{"compound": "Cs₃GeSe₃", "space_group": "C2/c", "method": "r2SCAN+rVV10 shifted to the HSE06 gap", "calculated onset above band gap [eV]": 0.09, "onset of direct absorption at 10 per μm [eV]": 2.83, "direct absorption at 589 nm [per μm]": 0.00, "efficiency of an ideal solar cell 0.5 μm thick by direct absorption [%]": 9.6}
{"compound": "NbBe₁₂", "space_group": "I4/mmm", "method": "r²SCAN", "reflectance (450 nm) [%]": 45, "reflectance (550 nm) [%]": 50, "reflectance (633 nm) [%]": 54, "reflectance (650 nm) [%]": 54}
{"compound": "Li₂FeIn(P₂O₇)₂", "space_group": "P1", "method": "r2SCAN+U", "distance to the next valence band of its spin [eV]": 0.08}
{"compound": "Hf₃Zr₃FeAl₂", "space_group": "P6̄2m", "method": "r²SCAN", "resistivity times mean free path along worst axis [×10⁻¹⁶ Ω m²]": 37.9}
{"compound": "Ni5Al6", "space_group": "Immm", "method": "r²SCAN", "interband ε2 (3 eV)": 9.8, "interband ε2 (5 eV)": 8.6}
{"compound": "Tl₃CrSn₂Te₆", "space_group": "C2/m", "method": "r2SCAN+rVV10", "formation energy [eV/atom]": -0.3}
{"compound": "Sb₂As", "space_group": "C2/m", "method": "r2SCAN+rVV10", "elastic constant (C44) [GPa]": 15.9, "elastic constant (C55) [GPa]": 6.6, "elastic constant (C66) [GPa]": 68.6, "elastic constant (C15) [GPa]": 0.3, "elastic constant (C25) [GPa]": -1.4, "elastic constant (C35) [GPa]": -6.7}
{"compound": "Ba₂SnGe₃", "space_group": "Fmmm", "method": "r²SCAN", "plasma frequency [eV]": 3.74, "rms Fermi velocity [×10⁵ m/s]": 6.18, "resistivity times mean free path [×10⁻¹⁶ Ω m²]": 23.0, "lowest plasma frequency [eV]": 2.65, "highest plasma frequency [eV]": 4.56, "resistivity times mean free path along best axis [×10⁻¹⁶ Ω m²]": 16.6}
{"compound": "Mg₅Pd", "space_group": "Pmma", "method": "r²SCAN", "width of hyperbolic range [eV]": 0.00, "mean interband ε2 from 800 to 2500 nm": 46}
{"compound": "Tl₂SrThCl₈", "space_group": "Pmmm", "method": "r2SCAN+rVV10", "hole mass (along b) [m_e]": 0.74, "hole mass (along a) [m_e]": 1.5, "hole mass (along c) [m_e]": 3.4}
{"compound": "Ca₄Pt₇Ge₆", "space_group": "Im3̄m", "method": "r²SCAN", "reflectance (450 nm) [%]": 49, "reflectance (550 nm) [%]": 61, "reflectance (633 nm) [%]": 54, "reflectance (650 nm) [%]": 53}
{"compound": "YCr₄Cm₃O₁₂", "space_group": "Pm", "method": "r2SCAN+U shifted to the HSE06 gap", "onset of direct absorption at 1 per μm [eV]": 4.55, "calculated onset above band gap [eV]": 0.24, "onset of direct absorption at 10 per μm [eV]": 5.08, "direct absorption at 589 nm [per μm]": 0.00, "efficiency of an ideal solar cell 0.5 μm thick by direct absorption [%]": 0.0}
{"compound": "ReNCl4", "space_group": "I4", "method": "r2SCAN + SOC", "valence spin splitting [meV]": 9, "conduction spin splitting [meV]": 7, "conduction spin splitting coefficient α [eV Å]": 0.15}
{"compound": "V3MoRu", "space_group": "C2/m", "method": "r²SCAN", "mean Bader charge (V) [e]": 0.66, "mean Bader charge (Mo) [e]": -0.60, "mean Bader charge (Ru) [e]": -1.40}
{"compound": "FrYbCuS3", "space_group": "Cmcm", "method": "r2SCAN+rVV10", "states at Fermi level with spin-orbit coupling [per eV per atom]": 0.62}
{"compound": "NaTl3U2S6", "space_group": "C2/m", "method": "r2SCAN+rVV10", "magnetic moment [μB/atom]": 0.3}
{"compound": "Ca3Pt8Sb", "space_group": "R3m", "method": "r²SCAN", "plasma frequency [eV]": 3.10, "rms Fermi velocity [×10⁵ m/s]": 3.68, "resistivity times mean free path [×10⁻¹⁶ Ω m²]": 20.3, "lowest plasma frequency [eV]": 2.48, "highest plasma frequency [eV]": 3.37, "resistivity times mean free path along best axis [×10⁻¹⁶ Ω m²]": 17.8}
{"compound": "La₃ScMg", "space_group": "C2/m", "method": "r²SCAN", "magnetisation [T]": 0.015, "spin polarisation at Fermi level [%]": 9}
{"compound": "calcium pyroniobate", "space_group": "P2₁", "method": "r²SCAN", "hydrostatic bulk modulus [GPa]": 121}
{"compound": "BaSrBiAt", "space_group": "R3m", "method": "r2SCAN+rVV10", "hole mass (in the ab plane) [m_e]": 1.5, "hole mass (along c) [m_e]": 2.0}
{"compound": "alpha′-Ca(BH4)2", "space_group": "I-42d", "method": "r²SCAN", "gap slope with pressure [meV/GPa]": -215, "calculated gap slope with log volume [eV]": 2.67, "calculated least direct gap slope with log volume [eV]": 2.67, "hydrostatic bulk modulus [GPa]": 12.4}
{"compound": "C₅H₄Cl₂Cu₃N₃", "space_group": "P2₁/m", "method": "r2SCAN+rVV10", "hole mass (at 14° from c) [m_e]": 6.2, "hole mass (along b) [m_e]": 15, "hole mass (at 14° from the normal to the bc plane) [m_e]": 49}
{"compound": "LiO3", "space_group": "Imm2", "method": "r²SCAN", "mean Bader charge (Li) [e]": 0.91, "mean Bader charge (O) [e]": -0.30}
{"compound": "CaSi2", "space_group": "P4332", "method": "r²SCAN", "volume [Å³/atom]": 21, "experiment": "CaSi2 (P-3m1): volume = 22.25 Å³/atom (diffraction)"}
{"compound": "FrOsF₆", "space_group": "R3̄m", "method": "r²SCAN", "magnetic moment [μB/atom]": 0.0}
{"compound": "Pd3Sn2", "space_group": "Ibam", "method": "r²SCAN", "reflectance (450 nm) [%]": 56, "reflectance (550 nm) [%]": 58, "reflectance (633 nm) [%]": 59, "reflectance (650 nm) [%]": 61}
{"compound": "LaYAuZn", "space_group": "P4mm", "method": "r²SCAN", "states at the Fermi level [per eV per atom]": 0.59}
{"compound": "Ta5GaGe2", "space_group": "I4/mcm", "method": "r²SCAN", "reflectance (450 nm) [%]": 48, "reflectance (550 nm) [%]": 52, "reflectance (633 nm) [%]": 52, "reflectance (650 nm) [%]": 52}
{"compound": "Y₂Rh₃CuGe₄", "space_group": "P4̄m2", "method": "r²SCAN", "unscreened plasma energy of free electrons [eV]": 4.40, "least unscreened plasma energy over polarisations [eV]": 3.14, "lowest plasmon [eV]": 16.76, "plasmonic quality −ε1/ε2 at 633 nm": 0.55, "sunlight absorbed by an opaque piece [%]": 38, "daylight through a 10 nm film [%]": 42}
{"compound": "NiPdO₃", "space_group": "Imm2", "method": "r2SCAN+U", "mean Bader charge (Ni) [e]": 1.37, "mean Bader charge (Pd) [e]": 1.48, "mean Bader charge (O) [e]": -0.95}
{"compound": "Cu₂ZrSe₃", "space_group": "P2₁/m", "method": "r2SCAN+rVV10 shifted to the HSE06 gap", "refractive index at 589 nm (along b)": 2.81, "refractive index at 589 nm (at 35° from c)": 3.09, "refractive index at 589 nm (at 46° from a)": 3.75}
{"compound": "Ti6NbZn", "space_group": "P4/mmm", "method": "r²SCAN", "mean Bader charge (Ti) [e]": 0.50, "mean Bader charge (Nb) [e]": -1.58, "mean Bader charge (Zn) [e]": -1.40}